Calculated properties

Within HSE06, rhombohedral Pu2TeCl2 (R-3m, #166) is found to have a calculated least direct gap of 0.71 eV.
CsLiAs (C2/m) was studied in HSE06, where its calculated least direct gap equals 1.79 eV and its calculated band gap with spin-orbit coupling equals 1.25 eV.
orthorhombic LaCoB3O7 (Cmme, #67) was studied in HSE06, where its calculated least direct gap equals 4.17 eV.
Cs2ThBr6 (P-3m1) was studied in HSE06, where its calculated least direct gap equals 5.25 eV, its calculated band gap with spin-orbit coupling equals 5.16 eV and its calculated least direct gap with spin-orbit coupling equals 5.16 eV.
monoclinic KTlSe (P21/m, #11) was studied in r²SCAN+rVV10, where its calculated least direct gap equals 1.87 eV and its calculated band gap with spin-orbit coupling equals 1.58 eV.
Within r²SCAN+rVV10, hexagonal CrVS4 (P-6m2, #187) is found to have a calculated least direct gap of 0.56 eV.
rhombohedral BiGa3(BO3)4 (R32, #155) was studied in HSE06, where its calculated least direct gap equals 5.60 eV, its calculated band gap with spin-orbit coupling equals 4.37 eV and its calculated least direct gap with spin-orbit coupling equals 4.42 eV.
LiGaSeS (Cc) was studied in r2SCAN, where its calculated least direct gap equals 3.09 eV.
hexagonal Cs2NaBi (P63/mmc, #194) was studied in HSE06, where its calculated least direct gap equals 0.60 eV, its calculated band gap with spin-orbit coupling equals 0.08 eV and its calculated least direct gap with spin-orbit coupling equals 0.08 eV.
monoclinic CoRhF6 (C2, #5) was studied in HSE06, where its calculated least direct gap equals 1.12 eV.
Within HSE06, triclinic CaBr4 (P-1, #2) is found to have a calculated least direct gap of 2.95 eV and a calculated band gap with spin-orbit coupling of 2.87 eV.
triclinic CrV2Cl6 (P-1, #2) was studied in HSE06, where its calculated least direct gap equals 3.23 eV.
Within HSE06, monoclinic tetrabromosilane (P21/c, #14) is found to have a calculated least direct gap of 5.44 eV and a calculated band gap with spin-orbit coupling of 5.31 eV.
Within HSE06, triclinic C9H6N2O5 (P-1, #2) is found to have a calculated least direct gap of 2.98 eV and a calculated band gap with spin-orbit coupling of 2.92 eV.
monoclinic NdCuS2 (P21/c, #14) was studied in HSE06 (remark: 4f levels left out), where its calculated least direct gap equals 2.06 eV.
ilmenite cadmium titanium oxide (R-3, #148) was studied in HSE06, where its calculated least direct gap equals 4.76 eV and its calculated band gap with spin-orbit coupling equals 4.66 eV. Experimentally, CdTiO3 (R-3) has a band gap of 4.03 eV (film, 174.85 nm, UV-Vis transmission).